tetragonal HgTl<sub>2</sub>SiSe<sub>4</sub> (I-42m) by the study of doping limits (r²SCAN+rVV10, against HSE06's band edges) → n-type doping limit below the conduction-band bottom 0.341 eV
ZrSi2O6 (C2/c), (110) surface by r²SCAN+rVV10 (remark: about 1.4 eV more on a face of like energy) → semilocal electron affinity 1.85 eV, semilocal ionisation energy 7.43 eV
tetragonal TbPt7Ge2 (I4/mmm, #139) by r2SCAN → bulk modulus 190 GPa
Cs2Li3GaO4 (Ibam) by r2SCAN → net moment 0.0 μB/atom
monoclinic Zn<sub>2</sub>GeSiN<sub>4</sub> (P2<sub>1</sub>) by a hybrid's calculation of manganese's light (HSE06 ΔSCF on r²SCAN+U's structure, scaled to measurement) → energy of Mn²⁺'s emission 2.07 eV
Ti2AlN (P63/mmc), interstitial C by r2SCAN → binding energy of one added C atom -1.15 eV, volume that one added C atom takes up 5.6 Å³, change of the cell's net moment with one C atom added 0.00 μB
cubic Al<sub>16</sub>Rh<sub>7</sub>Sc<sub>6</sub> (Fm-3m) by r²SCAN+rVV10 → volume 16 Å³/atom
tetragonal Ti<sub>4</sub>SrBa<sub>3</sub>O<sub>12</sub> (I4mm), substitutional In impurity at the Ti site (In<sub>Ti</sub>) by r²SCAN, against HSE06's band edges → defect's acceptor level, above the valence-band top 0.28 eV, defect's deepest level, from the nearer band edge 0.28 eV
Fe2BeSi (I4/mmm), (100) surface by r2SCAN → surface energy 2.1 J/m2
orthorhombic AlCoV(0 0 1) surface (Cmcm) by r2SCAN → work function 4.6 eV
rhombohedral BaMg<sub>6</sub>O<sub>17</sub>P<sub>4</sub>(11-26) surface (R-3m) by r2SCAN (remark: perhaps lowered by a distortion) → surface energy 0.8 J/m2
perovskite CrYO<sub>3</sub>(1 0 0) surface by RPBE → adsorption energy of H by RPBE -0.07 eV
La6Fe9Al4As (I4/mcm) by r2SCAN (remark: the magnetic order is undecided) → net moment 0.0 μB/atom
cubic Cr<sub>4</sub>AlAgSe<sub>8</sub> (F-43m) by HSE06 → calculated band gap 1.4 eV
monoclinic HgAg<sub>2</sub>GeTe<sub>2</sub>S<sub>2</sub> (C2) by r2SCAN → volume 27 Å³/atom
monoclinic Ti<sub>2</sub>ScO<sub>5</sub>(3 1 -4) surface (C2/c) by r2SCAN → work function 4.2 eV
L21 InZrNi<sub>2</sub> by r²SCAN+rVV10 → energy of formation -0.5 eV/atom
tetragonal Th<sub>2</sub>Sb<sub>3</sub>Se (P4mm) by r²SCAN+rVV10 → shear modulus 43 GPa, Young's modulus 110 GPa
trigonal Ti<sub>6</sub>N (P-31m) by r2SCAN → calculated band gap 0.0 eV
ReCu3Si8P12 (P1) by r2SCAN → shear modulus 55 GPa, Young's modulus 141 GPa
tetragonal CrNb<sub>2</sub>B<sub>2</sub> (P4/mbm) by r2SCAN (remark: the magnetic order is undecided) → net moment 0.0 μB/atom
tetragonal ThBC (P4<sub>1</sub>22) by r2SCAN → volume 15 Å³/atom
orthorhombic Ga<sub>2</sub>Co<sub>3</sub>Ge<sub>2</sub> (Immm) by r²SCAN+rVV10 → shear modulus 79 GPa, Young's modulus 203 GPa
orthorhombic Ag<sub>2</sub>GeTe<sub>2</sub>Se (Cmc2<sub>1</sub>) by HSE06 → calculated least direct gap 0.71 eV, calculated band gap with spin-orbit coupling 0.53 eV
rhombohedral Zn<sub>4</sub>CdS<sub>5</sub> (R3m) by HSE06 → calculated least direct gap 2.75 eV, calculated band gap with spin-orbit coupling 2.72 eV; vs experiment: Zn4CdS5 (alloy, F-43m): band gap = 3.25 eV (film, 190 nm, optical absorption)
hexagonal Sr<sub>3</sub>CoC<sub>3</sub>N<sub>3</sub> (P6<sub>3</sub>/m) by evGW0 from r²SCAN → least direct gap by evGW0 2.59 eV
tetragonal MnHg<sub>8</sub>Cu<sub>8</sub>Ag<sub>8</sub>Ge<sub>7</sub>S<sub>32</sub> (I-4) by r2SCAN → volume 21 Å³/atom
Ni2Te4I (R-3m) by r²SCAN+rVV10 → barrier to sliding 6.94 meV/Å², barrier to sliding, at the harder gap if there are two 6.94 meV/Å²
monoclinic Zn<sub>2</sub>CaSrAs<sub>3</sub> (C2/m) by r2SCAN → shear modulus 39 GPa, Young's modulus 95 GPa
cubic Fe<sub>4</sub>NbMg (F-43m) by r2SCAN → volume 13 Å³/atom
hexagonal Ru<sub>7</sub>B<sub>3</sub>(10-12) surface (P6<sub>3</sub>mc) by r2SCAN → surface energy 2.8 J/m2
orthorhombic Nb<sub>2</sub>LiO<sub>4</sub> (Pnnm) by r2SCAN (remark: the magnetic order is undecided) → largest atomic moment 0.04 μB, magnetisation 0.03 T, size of the spin polarisation at Fermi level 45 %